{"formula": "TiMnSiO5(011) surface", "sg": "P-1, #2", "xc": "r²SCAN+U", "surface energy σ [J m⁻²]": 1.07}
{"formula": "NbHfBa2O6(111) surface", "sg": "Fm-3m, #225", "xc": "r²SCAN+rVV10", "surface energy σ [J m⁻²]": 1.84}
{"formula": "KZr2Ni2BiSb2", "sg": "P3m1", "xc": "r²SCAN", "average sound velocity v_m [km/s]": 2.44, "fastest elastic wave speed in any crystal direction [km/s]": 4.45, "minimum acoustic velocity v_min over all propagation directions [km/s]": 1.88, "acoustic impedance Z (polycrystal) [MRayl]": 25.8, "Cahill minimum thermal conductivity κ_min at 300 K [W/m-K]": 0.52}
{"formula": "Mo3LiN4", "sg": "P63/mmc, #194", "xc": "r²SCAN", "B_0 [GPa]": 239}
{"formula": "Li2Ti3Pd2AuAl3", "sg": "Imm2", "xc": "B3LYP", "computed E_gap [eV]": 1.42}
{"formula": "Mg2CdO3", "sg": "P-3m1", "xc": "Boltzmann equation in r²SCAN", "off-diagonal share of κ_lat at 300 K with the r2SCAN meta-GGA [%]": 4.00, "r2SCAN Boltzmann-transport lattice thermal conductivity anisotropy (highest/lowest direction) at 300 K": 1.46, "smallest principal value of the lattice thermal conductivity tensor at 300 K from the Boltzmann transport equation with r²SCAN [W/m-K]": 8.01, "average frequency-normalised phonon broadening at 300 K at the r2SCAN level [%]": 1.9, "average lattice thermal conductivity at 300 K from the Boltzmann transport equation with r2SCAN [W/m-K]": 10.45}
{"formula": "CuAu-ordered AlCuS2", "xc": "r²SCAN", "computed E_g (direct) [eV]": 1.96, "experiment": "AlCuS2 (I-42d): band gap 3.5 eV (optical absorption and thermoreflectance)"}
{"formula": "wolframite TaInO4", "sg": "P2/c, #13", "xc": "DD-r²SCANH with spin-orbit coupling", "bandgap difference (lowest direct − fundamental, DD-r2SCANH) [eV]": 0.18}
{"formula": "GeAs2", "sg": "Pnma, #62", "xc": "r²SCAN+rVV10", "B_0 [GPa]": 28}
{"formula": "ZnGeAs2", "sg": "P-42c, #112", "case": "start: HSE06", "xc": "G0W0@HSE06 with spin-orbit coupling", "G₀W₀ margin of the topological class [eV]": 0.65, "E_inv (G0W0, negative for inverted bands) [eV]": 0.65}
{"formula": "Mo2V(01-11) surface", "sg": "P-3m1, #164", "xc": "r²SCAN", "surface energy σ [J m⁻²]": 3.02}
{"formula": "CuHg2AlS4", "sg": "I-4", "xc": "r²SCAN", "B_0 [GPa]": 71}
{"formula": "LiPo4Te3", "sg": "Pm-3m, #221", "xc": "r²SCAN", "reflectivity difference ΔR between polarisations at λ = 633 nm [points]": 0}
{"formula": "Be3Au4", "sg": "Im-3m, #229", "xc": "r²SCAN", "ΔE_f [eV/atom]": -0.10}
{"formula": "NbTiO2", "sg": "R-3m, #166", "xc": "r²SCAN+U", "B_0 [GPa]": 235}
{"formula": "CaGeO3", "sg": "R-3, #148", "xc": "r²SCAN", "average volume per atom [Å^3/atom]": 11.6, "experiment": "CaGeO3 (Pnma): volume 10.32 Å³/atom (diffraction)"}
{"formula": "wurtzite BeS(21-30) surface", "sg": "P63mc, #186", "xc": "r²SCAN+rVV10", "surface energy σ [J m⁻²]": 0.81}
{"formula": "Ir4VNb2TaGe4", "sg": "Pmm2, #25", "xc": "r²SCAN", "ΔE_f [eV/atom]": -0.67}
{"formula": "V3Nb2Ge", "sg": "P63/mmc, #194", "xc": "r²SCAN", "average volume per atom [Å^3/atom]": 15.0}
{"formula": "MnCrSi4", "sg": "P6222, #180", "xc": "r²SCAN", "B_0 [GPa]": 194}
{"formula": "Ta3Sn4HfS8", "sg": "P63/mmc, #194", "xc": "r²SCAN+rVV10", "average volume per atom [Å^3/atom]": 21.1}
{"formula": "OsRe2", "sg": "P63/mmc, #194", "xc": "r²SCAN, intrinsic part, bands filled at 300 K", "σ_SH (r2SCAN) [ħ/e S/cm]": -38, "collinear spin Hall conductivity from r2SCAN with spins parallel to the spin current [ħ/e S/cm]": 56}
{"formula": "CuTlO2", "sg": "Cmcm, #63", "xc": "r²SCAN+U", "net spin moment [Bohr magnetons per atom]": 0.00}
{"formula": "BaY2ZnTe5", "sg": "I4/mcm", "xc": "r²SCAN", "ΔE_f [eV/atom]": -1.42}
{"formula": "Co2NiCaO6", "sg": "R-3, #148", "xc": "r²SCAN+rVV10", "mass per unit volume [g/cm^3]": 4.71, "E_compound − E_competing phases [meV/atom]": 13, "cohesive energy of the solid [eV/atom]": 5.15}
{"formula": "Ca2P", "sg": "R-3m, #166", "xc": "r²SCAN", "average volume per atom [Å^3/atom]": 33.9}
{"formula": "SrNb2N4", "sg": "P21/c", "xc": "HSE06", "ΔE_f [eV/atom]": -1.07}
{"formula": "Na2InHf2O2N3", "sg": "R-3m", "xc": "HSE06", "average volume per atom [Å^3/atom]": 12.5}
{"formula": "NbInS2", "sg": "P-6m2, #187", "xc": "r²SCAN", "B_0 [GPa]": 57}
{"formula": "Tl3Ti(AsO4)3", "sg": "P213", "xc": "HSE06", "computed E_gap [eV]": 3.41}
{"formula": "BiAl3In2Sb4", "sg": "R3m, #160", "xc": "HSE06+D3", "net spin moment [Bohr magnetons per atom]": 0.00}
{"formula": "MoNaO2", "sg": "P-1, #2", "case": "temperature: 900, bands: hse06, carriers: electrons, doping: 19", "xc": "strained cells' levels (r²SCAN, without spin-orbit coupling)", "electron DP constant [eV]": 1.3}